| crystal | space group | method | remark | highest zone-center phonon [cm⁻¹] | measured |
|---|---|---|---|---|---|
| SrGa2SiO6 | C2/c | r²SCAN | has imaginary modes; without LO-TO splitting | 1054 | - |
| Sr3FeO4F | I4/mcm | r2SCAN+U | without LO-TO splitting | 679 | - |
| Ba2Mg2Sb2O | P63/mmc | r2SCAN+rVV10 | without LO-TO splitting | 637 | - |
| hexagonal tungsten silicide | P6222 | r²SCAN | without LO-TO splitting | 422 | WSi2 (I4/mmm): highest zone-centre phonon 450 cm⁻¹ (film, Raman scattering) |
| CuAuF6 | R-3 | r²SCAN | without LO-TO splitting | 517 | - |
| cadmium osmate | Fd-3m | r²SCAN | without LO-TO splitting | 816 | highest zone-centre phonon 774.3 cm⁻¹ (cubic pyrochlore, single crystal, 15 K, Raman scattering) |
| yttrium dicarbide | C2/m | r²SCAN | without LO-TO splitting | 1754 | - |
| tavorite-type ferric hydroxysulfate | - | r2SCAN+U | has imaginary modes; without LO-TO splitting | 3684 | - |